{"compound": "TlSbO2", "space_group": "P4mm", "system": "biaxially strained by -2.25% in the ordered crystal's own (001) plane", "method": "rev-vdW-DF2", "a-axis lattice constant [Å]": 3.715, "cell parameter along the c axis [Å]": 5.396}
{"compound": "hexagonal yttrium(III) oxide", "space_group": "P-3m1", "system": "La-on-Y substitution (LaY), 1/18 substitution", "method": "GGA-PBE", "a-axis lattice constant [Å]": 3.687, "cell parameter along the c axis [Å]": 5.917, "average of the 7 shortest interatomic distances from the doping site [Å]": 2.487, "ΔV/V (per-atom volumes) [%]": 1.209}
{"compound": "SnSi2Ge3", "space_group": "P3m1", "system": "Al-on-Sn substitution (AlSn), 1/4 substitution", "method": "GGA-PBEsol", "a-axis lattice constant [Å]": 4.033, "cell parameter along the c axis [Å]": 9.950, "average of the 4 shortest interatomic distances from the doping site [Å]": 2.439, "ΔV/V (per-atom volumes) [%]": -1.657}
{"compound": "Sn3GeO8", "space_group": "Immm", "method": "GGA-PBE", "a-axis lattice constant [Å]": 6.320, "lattice parameter b [Å]": 6.714, "cell parameter along the c axis [Å]": 6.732}
{"compound": "GaAlAsSb", "space_group": "P3m1", "method": "GGA-PBEsol", "a-axis lattice constant [Å]": 4.158, "cell parameter along the c axis [Å]": 6.863, "crystal density [g/cm^3]": 4.742, "mean nearest-neighbour (NN) spacing [Å]": 2.509, "minimum atomic pair distance r_min [Å]": 2.466}
{"compound": "erlichmanite (osmium(IV) sulfide)", "method": "GGA-PBE", "a-axis lattice constant [Å]": 5.661, "experiment": "a = 5.64 Å (C2 pyrite)"}
{"compound": "tantalum(IV) sulfide", "system": "Bi-on-Ta substitution (BiTa) in a sheet, in-plane biaxial strain ε = +4%, substitution fraction 1/12", "method": "GGA-PBE", "a-axis lattice constant [Å]": 3.475, "separation of the outermost nuclei along the surface normal [Å]": 3.145, "average of the 6 shortest interatomic distances from the doping site [Å]": 2.809, "relative change in area per atom [%]": 0.000}
{"compound": "Be2Si2As3P", "space_group": "Pm", "system": "Ga-on-Si substitution (GaSi) (next to 2 As and 2 P), 1/8 substitution", "method": "GGA-PBEsol", "a-axis lattice constant [Å]": 6.459, "lattice parameter b [Å]": 3.721, "cell parameter along the c axis [Å]": 6.443, "average of the 4 shortest interatomic distances from the doping site [Å]": 2.413, "ΔV/V (per-atom volumes) [%]": 0.587}
{"compound": "Si2CGe", "space_group": "P63mc", "system": "N substituting for C, 1 in 8", "method": "GGA-PBE", "a-axis lattice constant [Å]": 3.475, "cell parameter along the c axis [Å]": 11.85, "average of the 4 shortest interatomic distances from the doping site [Å]": 2.068, "ΔV/V (per-atom volumes) [%]": 0.592}
{"compound": "Ta3Mo3N4", "space_group": "P4mm", "system": "P-on-N substitution (PN) (site 3 of 4), 25% P doping", "method": "GGA-PBEsol", "a-axis lattice constant [Å]": 3.029, "cell parameter along the c axis [Å]": 13.75, "average of the 6 shortest interatomic distances from the doping site [Å]": 2.597, "ΔV/V (per-atom volumes) [%]": 10.93}
{"compound": "SiGe5N8", "space_group": "R-3m", "method": "GGA-PBEsol", "a-axis lattice constant [Å]": 5.779, "cell parameter along the c axis [Å]": 14.13}
{"compound": "SrIn2", "system": "(10-10) film, ~9 Å thick", "method": "GGA-PBEsol", "a-axis lattice constant [Å]": 5.002, "lattice parameter b [Å]": 7.945, "mean nearest-neighbour (NN) spacing [Å]": 3.177, "separation of the outermost nuclei along the surface normal [Å]": 7.571}
{"compound": "Hf4C3", "space_group": "Fmmm", "method": "GGA-PBE", "a-axis lattice constant [Å]": 6.545, "lattice parameter b [Å]": 6.543, "cell parameter along the c axis [Å]": 9.316, "crystal density [g/cm^3]": 12.49, "mean nearest-neighbour (NN) spacing [Å]": 2.276, "average distance d_avg from C to the 6 nearest atoms [Å]": 2.308}
{"compound": "baddeleyite-type hafnium dioxide", "method": "GGA-PBEsol", "a-axis lattice constant [Å]": 5.078, "lattice parameter b [Å]": 5.157, "cell parameter along the c axis [Å]": 5.246, "crystal density [g/cm^3]": 10.32, "mean nearest-neighbour (NN) spacing [Å]": 2.065, "lattice angle β of the conventional cell [deg]": 99.65, "experiment": "a = 5.116, b = 5.172, c = 5.295 Å (on the paper's own axes), density 10.3 g/cm³ (monoclinic, powder)"}
{"compound": "AuCu3-type YIn3", "space_group": "Pm-3m", "method": "r²SCAN", "a-axis lattice constant [Å]": 4.616, "experiment": "a = 4.6 Å (diffraction)"}
{"compound": "InGa4Sb5", "space_group": "Cm", "method": "GGA-PBEsol", "a-axis lattice constant [Å]": 7.592, "lattice parameter b [Å]": 4.383, "cell parameter along the c axis [Å]": 18.07}